First-principles data

| Formula | Space group | Case | measured | Theory | V/N [Å³ per atom] |
|---|---|---|---|---|---|
| P2Se3 | P-3m1, No. 164 | - | - | optB88-vdW | 22.6 |
| TiMoPd | P4/nmm | - | - | PET-OMAD-S (machine-learned potential) | 15.1 |
| ordered Ge0.125Si0.875 | R3, No. 146 | - | - | PBEsol | 18.3 |
| 1T-TaS2 | P-3m1, No. 164 | ε_biax = +1.2% in the (0001) plane | unstrained TaS2 (Fmm2): volume = 35.06 Å³/atom (diffraction) | r²SCAN+D3(BJ) | 19.7 |